formula & space group & case & method & remark & result & experiment \\
\hline
Nb4Co3PtSi8 & I-42m & - & DFT-r2SCAN & - & theoretical density 7.149 g/cm^3; mean nearest-neighbour (NN) spacing 2.439 Å; unit-cell parameter a 5.100 Å; c 17.29 Å; mean Co-site bond distance (CN = 8) 2.419 Å & - \\
Ba$_5$YC$_6$ & C2/m, #12 & -1.5% strain applied along the [010] axis & PET-OMAD-S (machine-learned potential) & - & atomic volume 21.8 Å³ per atom & - \\
bct Sn & I4/mmm, #139 & - & WC & - & atomic volume 26.4 Å³ per atom & volume 29.51 Å³/atom (diffraction) \\
Hf$_2$PdNi$_3$Al$_2$ & P3m1, #156 & -0.5% strain applied along the [11-20] axis & BEEF-vdW & - & mean density of states in a window of roughly ±0.2 eV centred on E$_F$ 0.603 states/eV per atom & - \\
EuCu$_4$P$_3$ & P4/mmm, #123 & - & DFT-r2SCAN & - & atomic volume 14.9 Å³ per atom & volume 15.31 Å³/atom (293 K, diffraction) \\
Zr2NbRh2 & Immm & - & DFT-PBEsol & - & Debye temperature (elastic) 272.8 K & - \\
Co4SiGe & Pmc21 & - & WC & doubtful: it includes the strain energy of another functional's geometry & enthalpy of formation -0.34 eV/atom & - \\
ordered Mg$_{0.5}$Zn$_{0.5}$Se & P1, #1 & - & SG4 & - & total-energy difference E − E(ordered Pmc21) 2.254 meV atom⁻¹ & - \\
ordered In$_{0.625}$Ga$_{0.375}$Se$_{0.875}$S$_{0.125}$ & P3m1, #156 & - & r2SCAN+D3(BJ) & - & atomic volume 27.2 Å³ per atom & - \\
Y4SnTe4 & C2/m & - & DFT-PBEsol & - & mean density of states in a window of roughly ±0.2 eV centred on E$_F$ 0.166 states/eV per atom & - \\
Ca$_2$PtO$_4$ & Cmmm, #65 & - & DFT-r2SCAN & doubtful & hole conductivity effective mass (directional harmonic mean) 1.744 m_e & - \\
W3VS3Se5 & P3m1 & - & rev-vdW-DF2 & - & atomic volume 19.3 Å³ per atom & - \\
Ca2Ag2STeF2 & P4mm & - & r2SCAN+rVV10 & - & single-crystal elastic constant C13 49.88 GPa; single-crystal elastic constant C33 89.81 GPa; single-crystal elastic constant C44 32.08 GPa; ν$_{VRH}$ 0.300; longitudinal wave speed c$_L$ in a polycrystal 4.494 km s⁻¹; transverse sound velocity v$_t$ of the polycrystalline aggregate 2.402 km s⁻¹ & - \\
H$_2$VO$_3$ & C2/c, #15 & spin polarization neglected & r2SCAN+D3(BJ) & - & mean density of states in a window of roughly ±0.4 eV centred on E$_F$ 0.314 states/eV per atom; energy difference E − E$_{FM}$ (reference initialized as FM) 438.6 meV per V atom & - \\
C3H5NS2 & P-1 & at 6 GPa & r2SCAN+D3(BJ) & - & calculated band gap 2.55 eV & - \\
PuNi$_3$ & Pm-3m, #221 & - & r2SCAN+SOC & doubtful & net magnetic moment μ 1.05 μ_B/atom & - \\